With HSE06, we obtain for Sr(PF6)F in No. 90 a calculated direct band gap of 9.79 eV.
With r2SCAN+rVV10, we obtain for KLi2LaSb2 in No. 164 a net magnetic moment μ of 0.00 μB/atom.
Calculations on YPt3P in No. 99 with r²SCAN yield a mean atomic volume of 17.4 Å³ per atom.
With r²SCAN, we obtain for strontium tellurite (SrTeO3) in No. 9 (no spin) a mean atomic volume of 17.1 Å³ per atom. Experiment gives SrTeO3 (C2) a volume of 17.89 Å³/atom (295 K, diffraction).
Calculations on Fe2VGa in Fm-3m with r²SCAN yield a mean atomic volume of 12.2 Å³ per atom.
With r2SCAN with independent particles and optB86b-vdW's gap, where absorption reaches 1 per μm, we obtain for stannous oxide (SnO) in No. 198 (remark: by direct transitions alone, 0.03 eV above the indirect gap) a photon energy at α = 1 × 10⁴ cm⁻¹ of 2.12 eV.
With r2SCAN, for the best-conducting or the mean polarisation, we obtain for ZrCl3 in P63/mcm a threshold energy for interband transitions to give ε″ = 1 (most conductive or averaged polarisation) of 0.41 eV and a lowest plasmon resonance energy (max-conductivity or avg. polarization) of 2.41 eV.
With r²SCAN, we obtain for Li3Pd2 in No. 166 a calculated density of 5.27 g/cm^3, an energy above the convex hull of competing phases of 51 meV atom⁻¹, a cohesive energy (E_coh) of 2.91 eV atom⁻¹ and an electronic density of states at the Fermi level N(EF) of 0.26 per eV per atom.
With r²SCAN, we obtain for Zr3SiO8 in I-42m a modulus of elasticity in shear of 40.1 GPa and a modulus of elasticity of 114 GPa.
Calculations on Li2MgIr in No. 215 with r²SCAN yield a fraction of incident solar radiation absorbed by a flat surface of 34 %, a plasmonic quality factor −ε1/ε2 at 633 nm of 0.66, a reflectivity R(λ = 633 nm) of 68 %, a daylight transmittance at a film thickness of 10 nm of 27 %, an absolute reflectance anisotropy between polarizations at 633 nm of 0 points and a second-largest principal plasma energy ħω_p as a fraction of the largest of 1.
With HSE06, we obtain for CsLuO2 in No. 194 a calculated direct band gap of 4.41 eV.
Calculations on Li2CaTeI2 in R3m with an independent-particle absorption spectrum (r2SCAN+rVV10, shifted to HSE06's gap) yield a Δn at 589 nm of 0.018, an index of refraction n for 589 nm light of 2.10 and a calculated absorption onset relative to the band gap of 0.75 eV.
Calculations on potassium dichloroiodate(I) (KICl2) in No. 205 with r²SCAN yield an ε∞ (r2SCAN) of 3.21.
With HSE06, we obtain for YAcO2Te in No. 63 a mean atomic volume of 22.0 Å³ per atom.
Calculations on MgP2O6 in P43212 with r2SCAN+rVV10 yield a lowest zone-centre optical mode frequency of 49 1/cm and a max. Gamma-point phonon frequency (incl. LO/TO splitting) of 1299 1/cm.
With r²SCAN, we obtain for yttrium trifluoride (YF3) in No. 167 a calculated band-gap energy of 8.01 eV.